First-principles data

| Crystal | Symmetry | System | Functional | Remark | Result | experiment |
|---|---|---|---|---|---|---|
| rhombohedral ordered Ga1.5Al0.5O3 | R-3 | - | HSE06 | - | highest zone-centre vibration of the computed cell 772.4 cm⁻¹ | - |
| tetragonal CuMg2GaS4 | I-4 | - | MVS | doubtful | hole mass (harmonic mean over directions) 1.190 m_e | - |
| trigonal La2AgIn3 | P3m1 | external pressure of 1.5 GPa | HSE06 | - | volume 27.1 Å³/atom | - |
| Ni3Sn4 | C2/m | at 15 GPa | PBEsol | - | density of states within about 0.2 eV of the Fermi level 0.352 states/eV per atom | - |
| tetragonal Sc3Co2Ga | P4/mmm | -2.4% [001] uniaxial strain | optB86b-vdW | - | net moment 0.13 μB/atom | - |
| tetragonal CaSnN2 | I-42d | - | PBEsol+D3(BJ) | - | mean electron mass 0.23 m_e | - |
| trigonal WTa2S5Te | P3m1 | - | LDA | - | energy of formation -0.96 eV/atom | - |
| orthorhombic MgRhCuGa | Pmmm | - | MACE-MPA-0 (machine-learned potential) | - | lowest optical phonon at the zone centre (negative if imaginary) 89.60 cm⁻¹ | - |
| cubic Ca4Po3Te | Pm-3m | +3.6% (001) biaxial strain | LDA | - | computed smallest direct gap 1.379 eV | - |
| tetragonal NaAg4Cl5 | I4/mmm | - | r²SCAN+D3(BJ)-ATM | doubtful: it includes the strain energy of another functional's geometry | energy of formation -0.96 eV/atom | - |
| tetragonal ZrNi6Al | P4/mmm | external pressure of 16 GPa | LDA | - | density of states within about 0.2 eV of the Fermi level 0.650 states/eV per atom | - |
| trigonal In2AlP2Bi | P-3m1 | - | r²SCAN | - | volume 22.3 Å³/atom | - |
| tetragonal Pt2CuGa | P4/mmm | - | HSE06 | - | energy of formation -0.63 eV/atom | - |
| hexagonal Sc4SnC2Se | P-6m2 | - | PBEsol | - | bulk modulus 108 GPa | - |
| HfZr2N | C2 | +1% uniaxial strain along [100], other dimensions held | r²SCAN | - | lowest optical phonon at the zone centre (negative if imaginary) 91.17 cm⁻¹ | - |
| K2AlO2F | P-3m1 | - | PBEsol | without LO-TO splitting | top optical phonon 654 cm-1 | - |
| AuSn | I4/mmm | - | r²SCAN+SOC | - | volume 22.8 Å³/atom | AuSn (P63/mmc): volume 22.35 Å³/atom (diffraction) |
| hexagonal RuSn | P6_3/mmc | - | BEEF-vdW | - | lowest optical phonon at the zone centre (negative if imaginary) 111.2 cm⁻¹ | - |
| orthorhombic Mg3WAs3 | Cmcm | - | HSE06 | - | computed band gap 0.00 eV | - |
| rhombohedral In2ZrN2 | R-3m | - | rVV10 | - | energy of formation -0.62 eV/atom | - |
| tetragonal ordered Mg0.5Cd0.5PbAs2 | I-4 | - | PBEsol | - | energy of formation -0.01 eV/atom | - |
| tetragonal AgCoP | P4/nmm | - | PBEsol | - | net moment 0.15 μB/atom | - |
| hexagonal AgCuAl2O4 | P-6m2 | -3.6% (0001) biaxial strain | r²SCAN | - | energy relative to the unstrained cell 35.76 meV/atom; mean in-plane stress, positive in tension -16.44 GPa | - |
| orthorhombic ordered Ta0.5Nb0.5Si0.5Ge0.5 | Pmm2 | - | PBEsol | - | lowest optical phonon at the zone centre (negative if imaginary) 125.1 cm⁻¹; electron-phonon coupling constant λ 0.433; electrons' mean free path at 300 K 7.854 nm | - |
| monoclinic K2Li2PtO4 | C2/m | +0.5% [001] uniaxial strain | r²SCAN | - | energy relative to the unstrained cell 0.094 meV/atom; uniaxial stress, positive in tension 0.490 GPa | - |
| rhombohedral Se4O9 | R-3 | -2% (0001) biaxial strain | r²SCAN+D3(BJ) | - | computed band gap 2.09 eV | - |
| Sn2Cd3Se2Te3 | R3m | - | r²SCAN | - | volume 27.6 Å³/atom | - |
| orthorhombic Ta3Pb | Cmmm | - | PBEsol | - | density of states within about 0.4 eV of the Fermi level 0.711 states/eV per atom; highest zone-centre vibration of the computed cell 185.6 cm⁻¹ | - |
| SrPt2SiAl | I-4m2 | - | rev-vdW-DF2 | - | computed band gap 0.00 eV | - |
| tetragonal Cu3Te2 | P4mm | - | r²SCAN | - | density of states within about 0.2 eV of the Fermi level 0.397 states/eV per atom; Drude plasma energy (mean over directions) 3.747 eV; Drude plasma energy (in the basal plane) 4.120 eV; Drude plasma energy (along c) 2.859 eV; resistivity times mean free path, ρλ (mean over directions) 20.83 10⁻¹⁶ Ω m²; resistivity times mean free path, ρλ (in the basal plane) 17.97 10⁻¹⁶ Ω m² | - |
| tetragonal SrMoO4 | I4_1/amd | lattice parameters set to BaMoO4 values | HSEsol | - | computed smallest direct gap 5.383 eV | - |
| monoclinic ordered In0.25Al0.75P0.5Sb0.5 | Cm | shear strain of +2.25% between the [010] and [001] directions | PBEsol | - | computed band gap 0.64 eV | - |